fergusonite HoNbO4: theory against experiment

Highest zone-center phonon (calculated without LO-TO splitting): calculated: r2SCAN 813 cm⁻¹ | expt.: 814 cm⁻¹ (fergusonite, monoclinic, powder, Raman)
Bulk modulus: calculated: r2SCAN+rVV10 165 GPa; r2SCAN 159 GPa | expt.: 185 GPa (fergusonite, monoclinic, 300 K, high-pressure powder XRD)